Computed values

Crystal	Space group	Theory	Remark	Result	lab value
YbMg2Bi2	P-3m1, no. 164	r2SCAN+rVV10	-	density 7.27 g/cm³; E_compound − E_competing phases -82 meV atom⁻¹; crystal binding energy relative to isolated atoms 2.84 eV atom⁻¹	-
Fe5O5(OH)3	Cm, no. 8	r2SCAN meta-GGA	-	maximum local magnetic moment 3.70 μB; net magnetization 1.00 T; spin polarization ratio at the Fermi energy (absolute value) 100 %; magnetic energy difference ΔE = E_other − E_FM (lowest-energy other order) -145 meV per magnetic atom	-
CaCo	P63/mmc	r2SCAN meta-GGA	-	net magnetization 0.00 μB per atom	-
NaY(CO3)2 (sodium yttrium carbonate)	P-31c, no. 163	r2SCAN meta-GGA	-	formation energy -2.27 eV atom⁻¹	-
LiLuTe2	R-3m	r2SCAN+rVV10	-	net magnetization 0.00 μB per atom	-
Cs4IBr3	Im-3m, no. 229	rev-vdW-DF2	-	net magnetization 0.00 μB per atom	-
K2NiF4-type Rb2MgF4	I4/mmm, no. 139	DFT (PBE)	-	volume per atom 17.1 A^3/atom	-
ZrMnSb	F-43m, no. 216	DFT (PBE)	-	formation energy -0.21 eV atom⁻¹	-
Sr3Tm2S6	R-3c, no. 167	HSE06 hybrid DFT	4f moments left out	net magnetization 0.00 μB per atom	-
TlI (thallous iodide)	I41md, no. 109	r2SCAN+rVV10	-	formation energy -0.68 eV atom⁻¹	TlI (Cmcm): formation enthalpy -31.1 kcal/mol (298 K)
KF (potassium fluoride)	Fm-3m, no. 225	HSE06 hybrid DFT	-	formation energy -2.79 eV atom⁻¹	formation enthalpy -567 kJ/mol (298.15 K, National Bureau of Standards evaluated thermochemical data)
CaMoF6	P42/nnm, no. 134	r2SCAN+U	-	volume per atom 18.1 A^3/atom	-
ScWC2	P63/mmc, no. 194	r2SCAN meta-GGA	-	volume per atom 11.1 A^3/atom	-
Cs2CaLaBr6	R3m, no. 160	r2SCAN meta-GGA	-	volume per atom 39.2 A^3/atom	-
B2SO6	I-42d, no. 122	PBE0	-	net magnetization 0.00 μB per atom	-
Cu2TaPN4	Pc, no. 7	HSE06 hybrid DFT	-	computed band-gap energy 2.65 eV	-